Q: What does r2SCAN+rVV10 give for Tl2ThSnTe4 (thallium thorium tin telluride) [Imma, No. 74] (remark: without LO-TO splitting)?
A: The highest-frequency Γ mode without LO–TO splitting is 131 cm⁻¹.

In experiments on Ga2Se3 (Cc), the volume is 24.56 Å³/atom (diffraction).
Task: estimate the HSE result for β-Ga2Se3.
Answer: atomic volume 25.7 Å3/atom